First-principles data

DD-RSH-CAM with spin-orbit coupling predicts that Ca3In2N4 [Pnnm] has a computed VBM–CBM gap of 1.85 eV.
HSE06 predicts that Na2LiVO4 [Pc] has a computed VBM–CBM gap of 5.69 eV.
r2SCAN+rVV10 gives TlSbCl6 [R-3] a computed VBM–CBM gap of 2.32 eV.
G0W0 with spin-orbit coupling gives lithium thioindate (LiInS2) [Cmmm] a computed VBM–CBM gap of 3.57 eV. In experiments on LiInS2 (Pna21), the band gap is 3.56 eV (295 K, optical transmittance).
HSE06 gives ZrSnN2 [R3m] a computed VBM–CBM gap of 1.67 eV.
HSE06 predicts that Na2Si2Se5 [Cmcm] has a computed VBM–CBM gap of 3.50 eV.
G0W0 with spin-orbit coupling gives LiYSe2 [R-3m] a computed VBM–CBM gap of 2.89 eV.
r²SCAN gives Rh3In [P63/mmc] a computed VBM–CBM gap of 0.00 eV.